Computed values

## zinc-blende germanium carbide in F-43m
WC results
V/N: 12.2 Å3/atom

## α-alumina in R-3c, under an applied pressure of 3 GPa
rigid-ion Morse (force field) results
V/N: 8.2 Å3/atom
experimental value: Al2O3 (R-3c) at ambient pressure: volume 8.49 Å³/atom (298 K, diffraction)

## AlCu2Ag in R-3m
EAM (force field) results
V/N: 14.6 Å3/atom

## AlGaZnSe4 in I-4, under an applied pressure of 0.5 GPa
LDA results
V/N: 22.6 Å3/atom

## KYCd2Cl8 in Cm
PET-OMAD-S+D3(BJ) (machine-learned potential) results
V/N: 25.8 Å3/atom

## MoSSe in Cm, under an applied pressure of 2 GPa
PBE+D3(BJ) results
V/N: 17.9 Å3/atom

## barium monogermanide (BaGe) in Cmcm, uniaxial strain ∥ [001]: -2%
PBE results
V/N: 33.5 Å3/atom
experimental value: unstrained BaGe (Cmcm): volume 32.45 Å³/atom (diffraction)

## BiScO3 in R3c
MACE-MPA-0 (machine-learned potential) results
V/N: 14.2 Å3/atom
experimental value: BiScO3 (C2): volume 13.73 Å³/atom (diffraction)